First-principles data

## antifluorite K₂Te, external pressure of 1.5 GPa
GW (G0W0@PBE) results
calculated VBM–CBM gap: 3.94 eV

## rock-salt NaF (Fm-3m), at 4.5 GPa
B3LYP results
calculated VBM–CBM gap: 9.15 eV
observed: NaF (Fm-3m) at ambient pressure: band gap 11.5 eV (approximate)

## B₆P (R3̄m, rhombohedral), under biaxial strain of +2.4% in the (0001) plane, other dimensions fixed
HSE06@PBE results
calculated VBM–CBM gap: 3.17 eV
observed: unstrained B6P (boron carbide type, R-3m): band gap 3.3 eV (300 K, indirect, E perpendicular to c, optical absorption)

## KYS₂ (R3̄m, rhombohedral)
HSE06@PBE results
calculated VBM–CBM gap: 3.35 eV
observed: KYS2 (R-3m): band gap 4.01 eV (doped, band edge in photoluminescence excitation)

## CdZn₂SeTe₂ (I4̄m2, tetragonal)
HSE06@PBE results
calculated VBM–CBM gap: 1.67 eV

## 4H-ZnS, relaxed from P63mc
HSEsol results
calculated VBM–CBM gap: 3.37 eV
observed: band gap 3.85 eV (4H)

## TaHfCN (P4/mmm, tetragonal)
GGA-PBE results
calculated VBM–CBM gap: 0.00 eV

## half-Heusler ScAuSn, external pressure of 0.5 GPa
HSEsol results
calculated VBM–CBM gap: 0.33 eV